DFT results

Li$_{3}$Fe$_{3}$Mo$_{2}$O$_{12}$ (space group I$\bar{4}$m2) by r2SCAN+U -> V/N 10.7 Å³ per atom
MnRuOBr4 (space group P2/m) by r2SCAN+U+rVV10 -> largest atomic magnetic moment 4.55 Bohr magnetons, volume magnetization μ$_{0M}$ 0.00 T, E(lowest non-FM order) − E(FM) -37 meV per magnetic atom
β-Ni$_{2}$P$_{2}$O$_{7}$ by r2SCAN+U -> transport spin polarization for the optimal current direction 0.0 %, maximal altermagnetic spin-splitting energy 0.00 eV, average altermagnetic spin splitting 0.000 eV
natisite-type Li$_{2}$VSiO$_{5}$ by DFT-PBE -> V/N 10.3 Å³ per atom [measured: volume = 9.98 Å³/atom (293 K, diffraction)]
Cu$_{7}$S$_{8}$ (space group R$\bar{3}$m) by DFT-PBE -> density 4.47 g cm⁻³, energy above the lowest-energy combination of other phases 16 meV per atom, cohesive energy of the solid 3.45 eV per atom, electronic density of states at the Fermi level N(E$_{F}$) 0.33 per eV per atom
rhombohedral NiF$_{3}$ (space group R$\bar{3}$c) by DFT-r2SCAN -> magnetization M 0.25 μ_B/atom
LuHS (space group P-6m2) by DFT-r2SCAN -> magnetization M 0.00 μ_B/atom
perovskite SrIrO$_{3}$ by DFT-PBE -> formation enthalpy -1.58 eV per atom
LiZnGaF6 (space group P-31c) by r2SCAN+U -> formation enthalpy -2.89 eV per atom
KNa(NO$_{3}$)$_{2}$ (space group R$\bar{3}$) by r2SCAN+rVV10 -> V/N 13.7 Å³ per atom
CoFeTi2O6 (space group R3) by DFT-PBE -> largest atomic magnetic moment 3.47 Bohr magnetons, volume magnetization μ$_{0M}$ 0.00 T, E(lowest non-FM order) − E(FM) -1 meV per magnetic atom
CsCrBr$_{2}$Cl (space group Cc) by r2SCAN+U -> density 4.06 g cm⁻³, energy above the lowest-energy combination of other phases 8 meV per atom
Lu$_{2}$YFe$_{3}$Al$_{3}$ (space group Imma) by DFT-r2SCAN (remark: the magnetic order is undecided) -> largest atomic magnetic moment 2.59 Bohr magnetons, volume magnetization μ$_{0M}$ 0.43 T, absolute DOS spin polarization at E$_{F}$ 18 %, E(lowest non-FM order) − E(FM) 3 meV per magnetic atom
NaAg$_{3}$F$_{4}$ (space group Pm$\bar{3}$m) by DFT-r2SCAN -> V/N 14.5 Å³ per atom
MnBeSi (space group P4/nmm) by DFT-r2SCAN -> density 4.56 g cm⁻³, cohesive energy of the solid 4.00 eV per atom, electronic density of states at the Fermi level N(E$_{F}$) 0.224 per eV per atom
Na4Mn4P3N (space group Pmmn) by DFT-r2SCAN -> density 3.25 g cm⁻³, energy above the lowest-energy combination of other phases 43 meV per atom, cohesive energy of the solid 3.28 eV per atom